First-principles data

According to WC, SnBeSSe [P3m1, no. 156] has a volume of 24 Å³ per atom.
According to r²SCAN, ZnCo3Ca2 [R-3m, no. 166] has a magnetic moment of 0.6 μB per atom.
According to rev-vdW-DF2, AgBrCl [P21/m, no. 11] (uniaxial [010] strain of +1%) has a density of states within about 0.2 eV of the Fermi level of 0.717 states/eV per atom.
According to PET-MAD-S 1.6 (machine-learned potential), ZnPtTi [P4/nmm, no. 129] has a lowest optical phonon at the zone centre (negative if imaginary) of 76.82 cm⁻¹.
At the PBEsol level, AlB2-type MgB2 [P6/mmm] (-3% uniaxial strain along [11-20]) shows a theoretical band gap of 0.0 eV. In the lab, unstrained MgB2 (P6/mmm) shows a band gap of 0 eV (a metal, no gap).
According to optB86b-vdW, SnIn2Rh2 [P-3m1, no. 164] ((0001) biaxial strain, ε = -3%) has a volume of 19 Å³ per atom.
At the PBEsol level, CdPb6Se7 [I4/mmm, no. 139] ((110) biaxial strain, ε = +0.5%) shows an energy relative to the unstrained cell of 0.598 meV/atom and a mean in-plane stress, positive in tension of 0.686 GPa.
According to MACE-MPA-0 (machine-learned potential), Cd2P2O7 [C2/m] has a shear modulus (Hill average) of 37.49 GPa, a Young's modulus (Hill average) of 99.64 GPa, a Poisson's ratio (Hill average) of 0.329, a longitudinal speed of sound in a polycrystal of 5.646 km/s, a transverse speed of sound in a polycrystal of 2.850 km/s and an elastic Debye temperature of 404.1 K.
At the PBEsol level, wurtzite indium(III) phosphide [P63mc, no. 186] (uniaxial [1-100] strain of +1.5%, laterally clamped) shows a theoretical smallest direct gap of 0.526 eV. Experiment gives InP (P63mc) a band gap of 1.42 eV (nanostructure, 300 K, photoluminescence).
At the SevenNet-l3i5 (machine-learned potential) level, Rh3CoGa2 [P2/m] shows a lowest optical phonon at the zone centre (negative if imaginary) of 66.27 cm⁻¹.
According to r²SCAN, Au4SbPBi2 [I-4, no. 82] (remark: without LO-TO splitting) has a highest zone-center phonon of 414 cm⁻¹.
According to HSE06, K2NaCsI4 [P2/m, no. 10] (remark: without LO-TO splitting) has a highest zone-center phonon of 122 cm⁻¹.
At the HSE06 level, Al3NiW2 [R-3m, no. 166] (lattice parameters set to Ta2NiAl3 values) (remark: without LO-TO splitting) shows a highest zone-center phonon of 554 cm⁻¹.
According to WC, CrPd3 [Pm-3m] (on the lattice of CrRh3) has a magnetic moment of 0.6 μB per atom.
At the HSE03+SOC level, InMgCaNaBr6 [R3, no. 146] shows a lowest optical phonon at the zone centre (negative if imaginary) of 36.49 cm⁻¹.
At the r2SCAN+D3(BJ) level, AgAuN4Te2 [P-1] shows a lowest optical phonon at the zone centre (negative if imaginary) of 37.42 cm⁻¹.